Simulation summary

Compound; Space group; System; measured; Theory; Remark; Computed band gap [eV]
C₂₀H₂₀S₂; P1̄; -; -; HSE06+D3(BJ); -; 3.50
Hf3ZrFe4; P4/mmm; +3.38% shear strain between [110] and [001]; -; PBEsol; -; 0.00
Mn₂Hf₂N; Cmmm; at the lattice parameters of Hf₂Ti₂N; -; PBEsol+SOC; -; 0.00
In₃Se₂S; P3m1; 3 GPa; -; rev-vdW-DF2; -; 0.43
NiVLa₂O₆; R3̄; -; -; HSE06; not the ground state; 2.76
WRu2Pt; Amm2; -3% biaxial strain in the (001) plane; -; WC; -; 0.00
TaMo2PtSe8; P2/m; -; -; rev-vdW-DF2; -; 0.00
In₆P₃AsSb₂; P3m1; ε_[0001] = -1%, uniaxial; -; HSE06; -; 0.00
CrK₃O₄; I4̄2m; -; -; r2SCAN; -; 0.24
V2Si; I4/mcm; -; -; rSCAN; -; 0.00
Hg₂Cd₅Te₇; R3m; -; -; HSE06; -; 0.88
Heusler Ru₂TiSi; -; ε_[110] = +1%, uniaxial; unstrained Ru2TiSi (Fm-3m): band gap = 0.24 eV (polycrystal); HSE06; -; 0.70
Ga₃Ta₅; I4/mcm; -; -; r2SCAN; -; 0.00
GeSnO₂Cl₂; P4mm; -; -; rev-vdW-DF2; -; 0.00
Ag₂Cu₃Rh; Amm2; -; -; HISS; -; 0.00
Mo₄Cr₂Ta₃; P3̄m1; ε_[11̄00] = +2.25%, uniaxial; -; HSE06; -; 0.00